First-principles data

Formula & Space group & System & Functional & Result & experimental value \\
\hline
L12 InLa$_3$ & - & +2% isotropic strain within the (110) plane & PBE & wavenumber of the lowest-lying optical phonon at the Brillouin zone centre (negative if imaginary) 38.65 1/cm & - \\
GaAs (gallium monoarsenide) & - & -1.5% isotropic strain within the (001) plane & r2SCAN & atomic volume 22.3 A^3/atom & unstrained GaAs (F-43m): volume 22.59 Å³/atom (diffraction) \\
rock-salt caesium chloride & - & - & LDA & theoretical band-gap energy 4.74 eV & CsCl (Pm-3m): band gap 8.3 eV \\
rhombohedral cesium trichlorogermanate & R3m, #160 & uniaxial strain ∥ [1$\bar{1}$00]: +1.5%, transverse dimensions constant & GW (G₀W₀@LDA) & theoretical minimum direct band gap 3.837 eV & - \\
BaCr$_2$O$_6$Sn & P4/mmm, #123 & - & PET-OMat-S (machine-learned potential) & stiffness matrix element C44 69.40 GPa; Voigt-Reuss-Hill Poisson ratio ν$_{VRH}$ 0.291; polycrystalline longitudinal sound velocity 6.281 km s⁻¹; speed of sound (shear waves, polycrystal) 3.408 km s⁻¹; θ$_D$ from elastic constants 492.8 K & - \\
Zr2Ge2SeO & P4mm & - & MACE-MPA-0 (machine-learned potential) & heat of formation -1.18 eV atom⁻¹ & - \\
MoSeTe & P$\bar{6}$m2, #187 & - & rev-vdW-DF2 & wavenumber of the lowest-lying optical phonon at the Brillouin zone centre (negative if imaginary) 26.53 1/cm & - \\
MoNbSSe$_3$ & P3m1, #156 & +1.5% isotropic strain within the (0001) plane & PBEsol & D(E$_F$) 0.513 states/eV per atom & - \\
BIr$_3$Li$_3$Nb$_2$ & R3m, #160 & - & PBEsol & heat of formation -0.14 eV atom⁻¹ & - \\
BiSbSe2Te & - & sheet, +0.75% biaxial strain in its plane & PBEsol & wavenumber of the lowest-lying optical phonon at the Brillouin zone centre (negative if imaginary) 47.06 1/cm & - \\
LaAlO$_3$ (lanthanum aluminium oxide) & P3m1, #156 & - & PBE & theoretical minimum direct band gap 1.831 eV & LaAlO3 (rhombohedral perovskite, R-3c): band gap 5.5 eV (single crystal, 300 K, VUV optical absorption) \\
ordered W$_{0.5}$Mo$_{0.5}$SeTe & P$\bar{6}$m2, #187 & - & MACE-MPA-0+D3(BJ) (machine-learned potential) & polycrystalline shear modulus in the Voigt-Reuss-Hill approximation 23.82 GPa; Young's modulus (Voigt–Reuss–Hill average) 60.18 GPa; stiffness matrix element C11 142.2 GPa; stiffness matrix element C12 34.60 GPa; stiffness matrix element C13 11.65 GPa; stiffness matrix element C33 45.58 GPa & - \\